First-principles data

When cesium hexabromoplatinate (No. 225) is calculated with DFT-LDA, the ⟨ε∞⟩ is 3.620, the mean long-wavelength refractive index is 1.903 and the birefringence (ne − no) is 0.000. Measurements on it find a refractive index of 1.972 (powder, at 589 nm, grain immersion in white light).